First-principles data

Formula & Space group & Case & measured & Method & Remark & Result \\
\hline
Ni$_{8}$Co$_{15}$Hf$_{6}$ & Fm$\bar{3}$m & - & - & DFT-PBE & - & lattice constant a 11.41 Å \\
TaYO$_{4}$ & P$\bar{4}$m2 & - & TaYO4 (M' monoclinic, P2/c): formation enthalpy -2067 kJ/mol (powder, 298 K, oxide melt solution calorimetry with literature oxide enthalpies) & RPBE & doubtful: it includes the strain energy of another functional's geometry & energy of formation -2.81 eV per atom \\
GaInAg$_{2}$Te$_{4}$ & I$\bar{4}$ & - & - & DFT-r2SCAN & - & elastic constant C33 55.71 GPa; elastic constant C44 21.76 GPa; Poisson's ratio (Hill average) 0.339; longitudinal speed of sound in a polycrystal 3.332 km/s; transverse speed of sound in a polycrystal 1.644 km/s; elastic Debye temperature 172.4 K \\
ZnCdNiFe & Pmm2 & +1.2% biaxial strain in the (001) plane & - & MACE-MPA-0 (machine-learned potential) & - & energy relative to the unstrained cell 1.895 meV/atom; mean in-plane stress, positive in tension 1.713 GPa \\
SnSi$_{4}$C$_{3}$Ge$_{2}$ & P3m1 & - & - & PET-MAD-S 1.6 (machine-learned potential) & without LO-TO splitting & top optical phonon 829 cm⁻¹ \\
NbTa$_{4}$C$_{5}$ & I4/mmm & - & - & DFT-PBE & - & energy of formation -0.64 eV per atom \\
Al$_{3}$Zr$_{3}$Y$_{2}$ & Amm2 & - & - & DFT-PBE & - & volume 22.6 Å³ per atom \\
MgAgCd2 & Fm-3m & - & - & SCAN & - & density of states within about 0.2 eV of the Fermi level 0.224 states/eV per atom; mean Fermi velocity 14.03 10⁵ m/s \\
MoNbS$_{3}$Se & P3m1 & at 6 GPa & - & PBE+D3(BJ) & - & change in volume -8.026 % \\
Sn$_{2}$Sb$_{2}$O$_{7}$ & P2$_{1}$/c & - & - & DFT-PBEsol & - & density 4.711 g/cm³; mean distance to the nearest neighbour 1.955 Å; lattice constant a 5.537 Å; lattice constant b 9.824 Å; lattice constant c 8.645 Å; β of the conventional cell 117.3 ° \\
Hg$_{3}$S$_{2}$Te & I4/mmm & - & - & DFT (LDA) & - & energy of formation -0.10 eV per atom \\
NbO$_{2}$ & I4$_{1}$/amd & +0.5% uniaxial strain along [110] & unstrained NbO2 (I41/a): volume 11.72 Å³/atom (diffraction) & PET-MAD-S 1.6 (machine-learned potential) & - & volume 11.9 Å³ per atom \\
BiTeCl & - & sheet, +1.6% uniaxial strain along a shortest lattice vector & - & DFT-PBE & - & calculated band gap 1.79 eV \\
rocksalt InN & Fm$\bar{3}$m & - & InN (wurtzite, P63mc): band gap 0.7 eV (298 K, approximate) & DFT-HSE06 & - & calculated smallest direct gap 1.827 eV \\
AlAuC$_{2}$O$_{6}$ & R$\bar{3}$ & - & - & BLYP & - & calculated band gap 1.64 eV \\
Ba2ZrSnO6 & P4/mmm & +2.4% biaxial strain in the (001) plane, other dimensions held & - & DFT-PBEsol & doubtful & hole mass (harmonic mean over directions) 1.217 m_e \\